{"formula": "zincblende aluminum nitride", "xc": "PBE", "average high-frequency dielectric constant": 4.634, "directionally averaged long-wavelength refractive index": 2.153, "optical anisotropy Δn (n_e − n_o)": 0.000, "experiment": "electronic permittivity = 4.2 (zinc blende); AlN (P63mc): refractive index = 2.15 (at 413.3 nm)"}
{"formula": "Ni₂PtRuSi₄", "sg": "Pm, No. 6", "xc": "SevenNet-l3i5 (machine-learned potential)", "lowest optical-branch frequency at the BZ center (negative for an imaginary mode) [cm-1]": 89.83}
{"formula": "Ga₂Cu₃ScO₆", "sg": "C2/m, No. 12", "xc": "HSE03", "calculated smallest direct gap [eV]": 2.642}
{"formula": "Ru₂ZrBa₃O₉", "sg": "P3̄m1, No. 164", "xc": "PBE", "bulk modulus K [GPa]": 160}
{"formula": "AuNaH₂O₂", "sg": "Pm, No. 6", "case": "P = 4 GPa", "xc": "PBEsol", "calculated electronic band gap [eV]": 0.0}
{"formula": "MAX-phase Ti₂CGa", "xc": "r2SCAN", "density ρ [g/cc]": 5.401, "average nearest-neighbor distance [Å]": 2.288, "cell parameter a [Å]": 3.071, "length of lattice vector c [Å]": 13.36, "⟨d_NN⟩ (Ga site, 12-fold coordination) [Å]": 2.947, "experiment": "a = 3.07, c = 13.52 Å (MAX phase)"}
{"formula": "CuZr", "sg": "Cm", "case": "+1% biaxial strain in the (100) plane", "xc": "EAM (force field)", "remark": "doubtful: it relaxed to a cell whose proportions differ from the given one's by over 8%", "total energy per atom referenced to zero strain [meV atom⁻¹]": 1.793, "mean in-plane normal stress in the tension-positive convention [GPa]": 1.592}
{"formula": "cubic perovskite cesium cadmium fluoride", "case": "+2% biaxial (001) strain at constant perpendicular cell length", "xc": "r2SCAN", "calculated electronic band gap [eV]": 4.0}
{"formula": "zinc silicon nitride (ZnSiN₂)", "sg": "P6̄m2, No. 187", "xc": "PBEsol", "ΔE_f [eV atom⁻¹]": -0.1}
{"formula": "Al₄CuRu", "sg": "P4/mmm, No. 123", "case": "+1.5% biaxial (110) strain at constant perpendicular cell length", "xc": "PBEsol", "near-Fermi-level density of states (DOS, window half-width ≈ 0.2 eV) [states/eV per atom]": 0.359, "total energy per atom referenced to zero strain [meV atom⁻¹]": 6.173, "mean in-plane normal stress in the tension-positive convention [GPa]": 4.029}
{"formula": "Ru3Rh", "sg": "P-6m2", "case": "-1.5% biaxial strain in the (0001) plane", "xc": "r2SCAN", "atomic volume [A^3/atom]": 13}
{"formula": "NbVAs₂Cl₂", "sg": "P2/m, No. 10", "case": "under biaxial strain of +3% in the (010) plane", "xc": "PBEsol", "atomic volume [A^3/atom]": 20}
{"formula": "rock-salt ScP", "sg": "Fm-3m", "case": "at 16 GPa", "xc": "PBEsol", "remark": "without LO-TO splitting", "highest Γ-point phonon frequency [cm-1]": 401}
{"formula": "TaCs₃O₈", "sg": "I4̄2m, No. 121", "case": "under biaxial strain of +1.5% in the (110) plane", "xc": "r2SCAN", "cell parameter a [Å]": 7.449, "length of lattice vector c [Å]": 8.414, "density ρ [g/cc]": 5.036, "average nearest-neighbor distance [Å]": 1.923, "minimum first-shell distance around Ta [Å]": 2.009, "maximum distance from Ta to its first-shell neighbors [Å]": 2.068, "experiment": "unstrained TaCs3O8 (I-42m): a = 7.394 Å (powder X-ray diffraction)"}
{"formula": "SnPb₂S₂Se", "sg": "Imm2, No. 44", "xc": "PBEsol", "maximum distance from Pb to its first-shell neighbors [Å]": 3.053}
{"formula": "Ge₄S₅TeSe₂", "sg": "Cm, No. 8", "xc": "r2SCAN", "⟨d_NN⟩ (Ge site, 6-fold coordination) [Å]": 2.515}
{"formula": "ordered Mg₀.₅Zn₀.₅Se", "sg": "P3m1, No. 156", "xc": "PBE", "elastic constant C13 [GPa]": 31.71, "elastic constant C33 [GPa]": 89.27, "elastic constant C44 [GPa]": 16.37}
{"formula": "Zn2GeSiN4", "sg": "P21", "xc": "HSE06@PBE", "calculated electronic band gap [eV]": 4.4}
{"formula": "rocksalt rubidium bromide", "sg": "Fm3̄m, No. 225", "case": "P = 2 GPa", "xc": "LDA", "orientationally averaged effective hole mass (harmonic average) [m_e]": 1.113}
{"formula": "ordered W₀.₇₅Mo₀.₂₅Se₂", "sg": "P6̄m2, No. 187", "case": "-3% biaxial (0001) strain at constant perpendicular cell length", "xc": "MACE-MPA-0+D3(BJ) (machine-learned potential)", "total energy per atom referenced to zero strain [meV atom⁻¹]": 28.32, "mean in-plane normal stress in the tension-positive convention [GPa]": -7.881}
{"formula": "HfW₂Si₆", "sg": "C2/m, No. 12", "xc": "PBE", "atomic volume [A^3/atom]": 15}
{"formula": "ordered W₀.₅Mo₀.₅O₃", "sg": "P2₁/m, No. 11", "case": "-1% [001] uniaxial strain", "xc": "rev-vdW-DF2", "atomic volume [A^3/atom]": 13}
{"formula": "cubic GaMn₃", "sg": "Fm3̄m, No. 225", "xc": "PBEsol", "remark": "not the ground state", "atomic volume [A^3/atom]": 11}
{"formula": "ordered Sn₀.₅Ge₀.₅", "sg": "F4̄3m, No. 216", "xc": "PET-OMat-S (machine-learned potential)", "isotropic aggregate V_S [km/s]": 2.258, "Debye temperature from elastic constants [K]": 240.0}